Calculated properties

| crystal | symmetry | case | experiment | method | remark | result |
|---|---|---|---|---|---|---|
| dolomite-type BaB2SnO6 | - | niobium replacing tin (Nb_Sn), on 1 of 4 sublattice sites | - | r²SCAN | - | a 5.087 angstrom; unit-cell edge length c 17.27 angstrom; average nearest-neighbor distance at the 6-coordinate dopant site 2.045 angstrom; per-atom volume change ΔV/V0 -0.219 % |
| Ge7S2Se4Te | R3m, No. 160 | - | - | r²SCAN | - | a 3.917 angstrom; unit-cell edge length c 74.39 angstrom |
| KNa2Au3P2 | R-3m | - | - | r²SCAN | - | a 5.863 angstrom; unit-cell edge length c 18.78 angstrom |
| LaAuSi | Cmcm, No. 63 | - | - | r²SCAN | - | a 4.368 angstrom; cell length b 7.552 angstrom; unit-cell edge length c 8.518 angstrom; density 8.604 g cm⁻³; average distance from each atom to its closest neighbor 2.778 angstrom; average distance from Au to its 3 nearest neighbors 2.520 angstrom |
| V8Rh | I4/mmm, No. 139 | hafnium replacing vanadium (Hf_V) (next to 8 V), on 1 of 24 sublattice sites | - | r²SCAN | - | a 8.988 angstrom; unit-cell edge length c 3.009 angstrom; average nearest-neighbor distance at the 8-coordinate dopant site 2.708 angstrom; per-atom volume change ΔV/V0 2.267 % |
| B-Ta2O5 | C2/c | - | a = 12.785, b = 4.854, c = 5.528 Å (X-ray powder diffraction, on the paper's own axes) | r²SCAN | - | a 12.82 angstrom; cell length b 4.867 angstrom; unit-cell edge length c 5.534 angstrom; interaxial angle β in the conventional cell 103.8 deg |
| Sn2Si5C6Ge | P1 | - | - | r²SCAN | - | a 3.196 angstrom; cell length b 5.800 angstrom; unit-cell edge length c 10.11 angstrom |
| Ga7AlP6As2 | Cmm2, No. 35 | tin replacing arsenic (Sn_As), on 1 of 4 sublattice sites | - | r²SCAN | - | a 7.785 angstrom; cell length b 7.793 angstrom; unit-cell edge length c 11.19 angstrom; average nearest-neighbor distance at the 4-coordinate dopant site 2.569 angstrom; per-atom volume change ΔV/V0 1.562 % |
| La2Pt4PdGa3 | C222, No. 21 | tin replacing gallium (Sn_Ga) (8-fold site), on 1 of 9 sublattice sites | - | r²SCAN | - | a 5.846 angstrom; cell length b 5.854 angstrom; unit-cell edge length c 11.47 angstrom; average nearest-neighbor distance at the 8-coordinate dopant site 2.885 angstrom; per-atom volume change ΔV/V0 1.064 % |
| RbBaBr3 | Pmmn, No. 59 | strontium replacing rubidium (Sr_Rb), on 1 of 6 sublattice sites | - | HSE | - | a 4.970 angstrom; cell length b 8.006 angstrom; unit-cell edge length c 10.10 angstrom; average nearest-neighbor distance at the 2-coordinate dopant site 3.047 angstrom; per-atom volume change ΔV/V0 -2.687 % |
| mitrofanovite Pt3Te4 | - | gallium replacing platinum (Ga_Pt) (next to 3 Pt and 3 Te), on 1 of 12 sublattice sites | - | r²SCAN | - | a 4.020 angstrom; unit-cell edge length c 36.98 angstrom; average nearest-neighbor distance at the 6-coordinate dopant site 2.709 angstrom; per-atom volume change ΔV/V0 0.666 % |
| GeSi3 | Pmm2 | - | - | r²SCAN | - | a 3.866 angstrom; cell length b 6.393 angstrom; unit-cell edge length c 6.696 angstrom |
| Sr3Au2Ge2 | C2/m | - | - | r²SCAN | - | a 11.35 angstrom; cell length b 4.709 angstrom; unit-cell edge length c 7.761 angstrom; density 6.825 g cm⁻³; average distance from each atom to its closest neighbor 2.865 angstrom; interaxial angle β in the conventional cell 109.8 deg |
| Sc2TiVO6 | R3, No. 146 | hafnium replacing scandium (Hf_Sc) (site 2 of 2), 12.5% Hf doping | - | r²SCAN | not the ground state | a 5.218 angstrom; unit-cell edge length c 14.08 angstrom; average nearest-neighbor distance at the 6-coordinate dopant site 2.101 angstrom; per-atom volume change ΔV/V0 0.925 % |
| YbMgSn | P31m, No. 157 | - | - | r²SCAN | - | a 7.571 angstrom; unit-cell edge length c 4.677 angstrom |
| Hf3Rh2PdAl3 | P-62m, No. 189 | - | - | r²SCAN | - | a 7.137 angstrom; unit-cell edge length c 3.464 angstrom; density 10.09 g cm⁻³; average distance from each atom to its closest neighbor 2.646 angstrom; closest atom–atom distance 2.536 angstrom |
| HfTaNb6 | Amm2 | - | - | r²SCAN | - | a 4.633 angstrom; cell length b 6.721 angstrom; unit-cell edge length c 9.511 angstrom |
| RhSn2 | Fm-3m | Sb substituting for Sn, 1 in 16 | - | r²SCAN | - | a 6.349 angstrom; average nearest-neighbor distance at the 4-coordinate dopant site 2.734 angstrom; per-atom volume change ΔV/V0 0.147 % |
| HfTiAsP | P63mc, No. 186 | selenium replacing phosphorus (Se_P), on 1 of 8 sublattice sites | - | r²SCAN | - | a 3.659 angstrom; unit-cell edge length c 12.18 angstrom; average nearest-neighbor distance at the 6-coordinate dopant site 2.624 angstrom; per-atom volume change ΔV/V0 0.834 % |
| YBiV2O8 | I-4m2, No. 119 | hydrogen replacing oxygen (H_O) (site 2 of 2), 4.17% H doping | - | HSE | - | a 7.237 angstrom; unit-cell edge length c 6.343 angstrom; d_avg (doped site to nearest atom) 1.729 angstrom; per-atom volume change ΔV/V0 0.580 % |
| Ga7AlTe4Se4 | P3m1 | Pb substituting for Ga (site 5 of 7), 1 in 21 | - | r2SCAN+D3(BJ) | - | a 3.942 angstrom; unit-cell edge length c 33.12 angstrom; average nearest-neighbor distance at the 4-coordinate dopant site 2.869 angstrom; per-atom volume change ΔV/V0 1.211 % |
| chalcopyrite MgSiAs2 | I-42d | Ca substituting for Mg, 1 in 16 | - | r²SCAN | - | a 5.961 angstrom; unit-cell edge length c 10.62 angstrom; average nearest-neighbor distance at the 4-coordinate dopant site 2.805 angstrom; per-atom volume change ΔV/V0 0.802 % |
| LaCoN3 | C2/m, No. 12 | iron replacing cobalt (Fe_Co), 12.5% Fe doping | - | r²SCAN | doubtful | a 10.73 angstrom; cell length b 4.040 angstrom; unit-cell edge length c 7.452 angstrom; average nearest-neighbor distance at the 3-coordinate dopant site 1.793 angstrom; per-atom volume change ΔV/V0 0.141 % |
| La2CrO6 | C2/c | Cl substituting for O (site 3 of 3), 1 in 24 | - | HSE | - | a 14.39 angstrom; cell length b 4.490 angstrom; unit-cell edge length c 8.561 angstrom; average nearest-neighbor distance at the 5-coordinate dopant site 2.797 angstrom; per-atom volume change ΔV/V0 2.984 % |
| Cd2Zn2Se3Te | R3m, No. 160 | - | - | r²SCAN | - | a 4.249 angstrom; unit-cell edge length c 41.80 angstrom |
| MgSc2In | Cmcm, No. 63 | cadmium replacing indium (Cd_In), on 1 of 12 sublattice sites | - | r²SCAN | - | a 6.751 angstrom; cell length b 10.42 angstrom; unit-cell edge length c 5.095 angstrom; average nearest-neighbor distance at the 12-coordinate dopant site 3.167 angstrom; per-atom volume change ΔV/V0 -0.054 % |
| Hf2NbSb | P4/mmm, No. 123 | tantalum replacing niobium (Ta_Nb), on 1 of 8 sublattice sites | - | r²SCAN | - | a 3.633 angstrom; unit-cell edge length c 6.249 angstrom; average nearest-neighbor distance at the 10-coordinate dopant site 3.020 angstrom; per-atom volume change ΔV/V0 -0.075 % |
| Zn2Sn2As3Sb | C2, No. 5 | cadmium replacing zinc (Cd_Zn), on 1 of 8 sublattice sites | - | r²SCAN | - | a 13.41 angstrom; cell length b 6.011 angstrom; unit-cell edge length c 6.020 angstrom; average nearest-neighbor distance at the 4-coordinate dopant site 2.660 angstrom; per-atom volume change ΔV/V0 1.433 % |
| Sr2Pt2Sn | P-1 | Ca substituting for Sr, 1 in 12 | - | r²SCAN | - | a 5.898 angstrom; cell length b 5.885 angstrom; unit-cell edge length c 8.428 angstrom; average nearest-neighbor distance at the 15-coordinate dopant site 3.483 angstrom; per-atom volume change ΔV/V0 -0.769 % |
| MgAl2Se4 | I-42m | Sb substituting for Se, 1 in 20 | - | r²SCAN | - | a 5.479 angstrom; unit-cell edge length c 11.98 angstrom; average nearest-neighbor distance at the 3-coordinate dopant site 2.670 angstrom; per-atom volume change ΔV/V0 1.596 % |
| BaSiN2 | I-42d, No. 122 | - | - | HSE | - | a 5.509 angstrom; unit-cell edge length c 7.539 angstrom; density 5.616 g cm⁻³; average distance from each atom to its closest neighbor 2.008 angstrom; average distance from Si to its 4 nearest neighbors 1.743 angstrom |
| ordered NbGa1.5Al1.5 | P-4m2, No. 115 | tantalum replacing niobium (Ta_Nb), on 1 of 8 sublattice sites | - | r²SCAN | - | a 3.806 angstrom; unit-cell edge length c 8.571 angstrom; average nearest-neighbor distance at the 12-coordinate dopant site 2.807 angstrom; per-atom volume change ΔV/V0 -0.061 % |